Simulation summary

PET-OMAD-S (machine-learned potential) gives Al₃As₂In₃Sb₄ (space group P3m1, trigonal) a mean atomic volume of 30 Å³/atom.
MACE-MPA-0 (machine-learned potential) predicts that Fe₈MnPdPt₂ (space group Amm2, orthorhombic) (remark: not the ground state) has a mean atomic volume of 13 Å³/atom.
rev-vdW-DF2 gives rutile-type O₂Ru a mean atomic volume of 11 Å³/atom. As measured, O2Ru (P42/mnm) has a volume of 10.45 Å³/atom (diffraction).
GGA-PBEsol gives Co₃Ni (space group P-6m2, hexagonal) (at 4 GPa) a mean atomic volume of 10 Å³/atom.
GGA-PBEsol predicts that GeMg₂O₄ (space group I4/mmm, tetragonal) has a mean atomic volume of 10 Å³/atom. Experiment gives GeMg2O4 (Fd-3m) a volume of 10.01 Å³/atom (diffraction).
HSE gives wurtzite ZnSe (space group P63mc) (+1.5% uniaxial strain along [11-20]) a mean atomic volume of 23 Å³/atom. When unstrained ZnSe (P63mc) is measured, the volume is 22.39 Å³/atom (diffraction).
MACE-MPA-0 (machine-learned potential) predicts that AsLaPd₆ (space group P4/mmm, tetragonal) has a mean atomic volume of 17 Å³/atom.
BEEF-vdW gives Be4FeGe (space group F-43m) a mean atomic volume of 9 Å³/atom.
GGA-PBEsol predicts that Ti3InN (space group Pm-3m) (+2.4% biaxial strain in the (111) plane) has a mean atomic volume of 15 Å³/atom.
PET-OMat-S (machine-learned potential) predicts that AgCo₄Ni₃ (space group Cm, monoclinic) has a mean atomic volume of 12 Å³/atom.
r²SCAN predicts that CaSn₂Te₃ (space group P-3m1, trigonal) has a mean atomic volume of 33 Å³/atom.
r²SCAN gives Bi₂CsNaO₁₂Ti₄ (space group Amm2, orthorhombic) (-0.5% (001) biaxial strain) a mean atomic volume of 14 Å³/atom.
PET-MAD-S 1.6 (machine-learned potential) predicts that Al₆CuLa₆Si₄Zn (space group P-62m, hexagonal) has a mean atomic volume of 22 Å³/atom.
DFT-LDA gives CuFO₂ (space group C222₁, orthorhombic) a mean atomic volume of 10 Å³/atom.
r2SCAN+SOC gives MoTi₂Zn₂Zr (space group Cmmm, orthorhombic) (-3% axial strain in the [001] direction) a mean atomic volume of 16 Å³/atom.
GGA-PBEsol predicts that NOSn₆ (space group R-3, rhombohedral) has a mean atomic volume of 21 Å³/atom.
HSE gives Be₂CdMgTe₄ (space group P3m1, trigonal) a mean atomic volume of 28 Å³/atom.
rVV10 gives C4H6N2S2Sn (space group Pmmn) a mean atomic volume of 14 Å³/atom. Experimentally, it has a volume of 13.92 Å³/atom (174 K, diffraction).
HSE predicts that B₂O₆PtSr (space group R-3, rhombohedral) has a mean atomic volume of 12 Å³/atom.
PET-MAD-S 1.6+D3(BJ) (machine-learned potential) predicts that S₈TiZr₃ (space group R-3m, rhombohedral) has a mean atomic volume of 22 Å³/atom.
SevenNet-0+D3(BJ) (machine-learned potential) gives PdS₆Ti₂ (space group P-1, triclinic) a mean atomic volume of 18 Å³/atom.
GGA-PBEsol predicts that MgRh4Al3 (space group Cmmm) (+1% biaxial strain in the (001) plane) has a mean atomic volume of 14 Å³/atom.
rVV10 predicts that S₂Se₂SnV (space group P-3m1, trigonal) has a mean atomic volume of 22 Å³/atom.
SevenNet-0+D3(BJ) (machine-learned potential) gives I₂S₂Zr (space group P-1, triclinic) (+1.5% (001) biaxial strain) a mean atomic volume of 29 Å³/atom.